Calculated properties

SevenNet-0 (machine-learned potential) run on ordered Mg0.25Zn0.75Se (Pm-3m) finished: cell volume per atom = 19.9 Å3/atom
DFT-PBE run on In6GeS (P-6m2) finished: cell volume per atom = 31.9 Å3/atom
SevenNet-l3i5+D3(BJ) (machine-learned potential) run on BaZrSn2O7 (Imma) finished: cell volume per atom = 13.7 Å3/atom
rigid-ion Morse (force field) run on NiFe2O4 (Fd-3m), at 5 GPa finished: cell volume per atom = 10.0 Å3/atom
PET-MAD-S 1.6+D3(BJ) (machine-learned potential) run on wurtzite GaN (P63mc), -1% biaxial strain in the (0001) plane finished: cell volume per atom = 11.1 Å3/atom; vs measured: unstrained GaN (P63mc): volume 11.52 Å³/atom (diffraction)
DFT-r2SCAN run on CdPbSe2 (R-3m) finished: cell volume per atom = 26.1 Å3/atom
CHGNet 0.3.0 (machine-learned potential) run on artroeite (H2PbAlO2F3) finished: cell volume per atom = 11.5 Å3/atom; vs measured: volume 11.03 Å³/atom (diffraction)
DFT-r2SCAN run on SnCuNi2 (Amm2), at 1.5 GPa finished: cell volume per atom = 12.8 Å3/atom; vs measured: SnCuNi2 (Fm-3m) at ambient pressure: volume 13.05 Å³/atom (diffraction)